First-principles data

When LaAuAl (space group P-6m2) is calculated with r2SCAN meta-GGA, the volume is 24.1 Å^3/atom. We ran r2SCAN meta-GGA on NaMnCl$_4$ (space group Fdd2) and found that its volume is 24.1 Å^3/atom. When KDy(CO$_3$)$_2$ (space group C2/c) is calculated with PBE0, the volume is 13.2 Å^3/atom. We ran r2SCAN meta-GGA on FeSbO$_3$ (space group Ima2) and found that its volume is 13.1 Å^3/atom. We ran r²SCAN+rVV10 on NbVO$_4$ (space group I4$_1$/a) and found that its volume is 11.0 Å^3/atom. When TbMg$_2$Ru (space group P4mm) is calculated with r2SCAN meta-GGA, the volume is 20.9 Å^3/atom. When NaVW$_2$O$_8$ (space group P1) is calculated with r²SCAN+U, the volume is 11.5 Å^3/atom. We ran r2SCAN meta-GGA on NaB$_2$F$_7$ (space group Pc) and found that its volume is 13.9 Å^3/atom. We ran r²SCAN+rVV10 on MgCdS$_2$ (space group Cmmm) and found that its volume is 24.8 Å^3/atom. When Heusler LuCu2In (space group Fm-3m) is calculated with r2SCAN meta-GGA, the volume is 17.1 Å^3/atom. In experiments on it, the volume is 17.24 Å³/atom (diffraction). We ran r2SCAN meta-GGA on Ti$_6$PdAg$_2$ (space group I4/mmm) and found that its volume is 16.7 Å^3/atom. We ran r2SCAN meta-GGA on Co$_2$IO$_6$ (space group P-31c) and found that its volume is 10.3 Å^3/atom. When CoNiGa$_2$Ge (space group P3m1) is calculated with r2SCAN meta-GGA, the volume is 13.4 Å^3/atom. We ran GGA-PBE on Hf$_5$B$_2$O$_{13}$ (space group C2) and found that its volume is 13.7 Å^3/atom. We ran r²SCANh on Li$_4$Ba$_3$Ti$_2$N$_6$ (space group P2$_1$/c) and found that its volume is 14.9 Å^3/atom. We ran r²SCAN+rVV10 on MgGaSbTe (space group P3m1) and found that its volume is 30.8 Å^3/atom. When Cs$_2$O$_3$(ClO$_4$) (space group Imm2) is calculated with r2SCAN meta-GGA, the volume is 19.3 Å^3/atom. When Tl$_7$Fe$_2$O$_2$Cl$_8$ (space group I4/mmm) is calculated with r2SCAN meta-GGA, the volume is 25.1 Å^3/atom. We ran r²SCAN+rVV10 on Na2(ClO4)2·H2O (space group C2/c) and found that its volume is 11.9 Å^3/atom. We ran r²SCAN+rVV10 on Na2AgTaS4 (space group I-4) and found that its volume is 23.5 Å^3/atom. We ran GGA-PBE on KEuI3 (space group Cmcm) and found that its volume is 44.6 Å^3/atom. We ran r²SCAN+rVV10 on Ca$_3$SiH$_2$ (space group Cmcm) and found that its volume is 20.1 Å^3/atom. We ran GGA-PBEsol on Mg3Hf2Ta2S8 (space group P2/m) and found that its volume is 17.2 Å^3/atom. When Bi$_5$Br$_9$F$_6$ (space group P31m) is calculated with GGA-PBE, the volume is 29.0 Å^3/atom. We ran r2SCAN meta-GGA on ScFe$_6$Ge$_4$ (space group R-3m) and found that its volume is 13.6 Å^3/atom. We ran r²SCAN+rVV10 on TaSCl (space group P31m) and found that its volume is 20.4 Å^3/atom. When 2H-BaCoO$_3$ is calculated with r²SCAN+U, the volume is 13.2 Å^3/atom. As measured, BaCoO3 (P-6m2) has a volume of 13.11 Å³/atom (diffraction). When YRu (space group Pm-3m) is calculated with r2SCAN meta-GGA, the volume is 19.5 Å^3/atom. When Li$_2$Cu$_2$Nb$_5$S$_{10}$ (space group Cm) (spin-restricted) is calculated with r²SCAN+rVV10, the volume is 17.3 Å^3/atom. When Cs$_4$Sb$_2$Br$_3$Cl$_9$ (space group R3m) is calculated with HSEsol, the volume is 32.3 Å^3/atom. We ran GGA-PBEsol on Th$_2$OsN$_4$ (space group I4/mmm) and found that its volume is 14.3 Å^3/atom. When Hf$_8$Ni$_2$Al$_9$ (space group P-6m2) is calculated with r2SCAN meta-GGA, the volume is 17.2 Å^3/atom.